Computed values

MACE-MPA-0 (machine-learned potential) predicts that Co6N (space group P-31m) has an enthalpy of formation of 0.09 eV atom⁻¹. Experiment gives C5H3ClN2O2 (P1) a volume of 11.50 Å³/atom (100 K, diffraction). rVV10 gives C5H3ClN2O2 (space group P1) a volume per atom of 11.2 Å³/atom. r²SCAN predicts that O8P2SrTa (space group C2/m, monoclinic) has a volume per atom of 13.6 Å³/atom. GGA-PBEsol gives strontium zincate (SrZnO2) (space group Cmcm, orthorhombic) an enthalpy of formation of -2.15 eV atom⁻¹.